Calculated properties

At the GGA-PBEsol level, La2CF in R-3m shows a ρλ figure of merit for basal-plane transport of 15.08 10⁻¹⁶ Ω m² and a ρ × λ parallel to the c axis of 18.72 10⁻¹⁶ Ω m².

At the SevenNet-l3i5 (machine-learned potential) level, SrZn2Sb2 in P-3m1 shows a mean atomic volume of 28.0 Å3/atom. In experiments on SrZn2Sb2 (P-3m1), the volume is 27.06 Å³/atom (diffraction).